First-principles data

- orthorhombic RbAgSe (Pnma, #62): r2SCAN+rVV10 static relative permittivity 5.6
- monoclinic ordered Te2I0.5Br0.5 (C2/m, #12): rev-vdW-DF2 ΔEf -0.10 eV per atom
- orthorhombic Rb2Zn3Te4 (C222, #21): r2SCAN+rVV10 static relative permittivity 10.7
- Nb2AlC MAX phase (P6_3/mmc, #194): r2SCAN net spin moment 0.00 μ_B/atom
- tetragonal CoBe2Si (I4/mmm, #139): PBEsol ΔEf -0.32 eV per atom
- cubic FeIr4Zn3 (Im-3m, #229): r2SCAN atomic volume 13.5 Å³/atom
- rhombohedral Ca3La2Zn5Se4 (R-3m, #166), pair: Ca La: PET-MAD, in a cluster expansion on structures that the potential relaxed and DFT didn't (remark: or higher) complete disordering temperature (MLIP-based cluster expansion) 4000 K
- trigonal Hg2AuTaF6 (P-31m, #162): r2SCAN, from the optical spectrum intraband plasma energy ħω_p 5.38 eV
- tetragonal BaCu2O2 (I4_1/amd, #141): r2SCAN+rVV10 crystal density 6.08 g/cm^3, cohesive energy Ec 4.76 eV per atom
- monoclinic PtPS (P2_1/c, #14): r2SCAN theoretical band gap 0.94 eV
- AgReO4 (Imma): r2SCAN ΔEf -1.36 eV per atom [experiment: AgReO4 (I41/a): formation enthalpy -735.8 kJ/mol (evaluated thermochemical data)]
- half-Heusler NbRuSb (F-43m, #216), temperature: 300: r2SCAN maximum directional lattice thermal conductivity at room temperature from the Boltzmann transport equation with r2SCAN 23.44 W m-1 K-1, worst-direction phonon thermal conductivity kph at room temperature (Boltzmann transport, r2SCAN) 23.44 W m-1 K-1, ratio of largest to smallest principal lattice thermal conductivity at room temperature from the phonon Boltzmann equation at the r²SCAN level 1.00, isotropic average of the lattice thermal conductivity tensor at room temperature without isotopic disorder (phonon Boltzmann equation, r2SCAN meta-GGA) 24.27 W m-1 K-1, mean relative phonon linewidth at room temperature (BTE, r2SCAN) 0.3 %, relative coherence contribution to the lattice thermal conductivity at room temperature (BTE, r2SCAN) 0.0 %
- γ-P3N5 (Imm2): HSE06 atomic volume 9.4 Å³/atom [experiment: volume 9.25 Å³/atom (diffraction)]
- alpha-Ta2C (P-3m1): r2SCAN+rVV10 ΔEf -0.71 eV per atom [experiment: formation enthalpy -51 kcal/mol (298 K)]
- K2Pt3O4 (R-3m): r2SCAN, of the electrons alone, at long wavelengths refractive index 2.116, birefringence Δn 0.682
- triclinic LiBiCl4 (P-1, #2): r2SCAN+rVV10 net spin moment 0.00 μ_B/atom
- orthorhombic ordered Cs2Sn0.5Si0.5P2 (I222, #23): r2SCAN optical dielectric constant calculated with r2SCAN 5.33
- trigonal Nb2NS2 (P-3m1, #164): optB86b-vdW net spin moment 0.00 μ_B/atom
- CsAg2Bi (R-3m): r2SCAN ΔEf -0.13 eV per atom
- tetragonal SnS2 (I-42d, #122), temperature: 600, doping: 20: r2SCAN's bands with HSE06's correction to the gap (with spin-orbit coupling) theoretical band gap (+) or band overlap (−) with spin–orbit coupling 2.78 eV
- orthorhombic PrOsIrB2 (Fdd2, #43): PBEsol PBEsol (∂P/∂T)_V at room temperature 3.15 MPa/K, PBEsol magnitude of the mean linear thermal expansivity at room temperature 5.2 10⁻⁶/K
- monoclinic Na2(H2O2)2(O2) (C2/m, #12): r2SCAN, on the structure from HSE06, of the electrons alone, at long wavelengths index of refraction computed with r²SCAN 1.392, Δn (r2SCAN) 0.032
- monoclinic Ag3TeI (Cc, #9): r2SCAN with spin-orbit coupling r²SCAN band gap including spin–orbit coupling 0.77 eV
- rhombohedral ordered Ga0.5Al0.5Se (R3m, #160): r2SCAN+rVV10 atomic volume 24.8 Å³/atom
- tetragonal ThSb3 (P4/nmm, #129): r2SCAN+rVV10 ΔEf -0.60 eV per atom
- MgHfN2 (R-3m): r2SCAN atomic volume 11.2 Å³/atom
- monoclinic BaTiSiO5 (Cc, #9): r2SCAN atomic volume 13.1 Å³/atom
- demicheleite-(I) (BiSI) (Pnma, #62): rev-vdW-DF2 ΔEf -0.45 eV per atom [experiment: formation enthalpy -116.3 kJ/mol (powder, 298 K, decomposition pressure measurements)]
- Ti6Ru5Cu4 (I4/mmm): r2SCAN majority-minus-minority spin polarisation of the current 0.0 %, minimum plasma frequency over all directions 1.71 eV, largest principal value of the plasma frequency tensor 3.96 eV, ρλ product 18.9 10⁻¹⁶ Ω m², ρλ along the best axis 13.8 10⁻¹⁶ Ω m², resistivity × electron MFP, worst axis 72.0 10⁻¹⁶ Ω m²
- trigonal TiTa2Te6 (P-31m, #162): r2SCAN+rVV10 net spin moment 0.00 μ_B/atom
- tetragonal SrGa2Al2 (I4/mmm, #139): r2SCAN energy width of the hyperbolic regime 0.10 eV, chroma C* 4, lightness L* 81, CIELAB a* -4, b* value -1, plasma energy (minimum over polarisation directions) 2.84 eV
- La8Pt (Fm-3m): r2SCAN net spin moment 0.23 μ_B/atom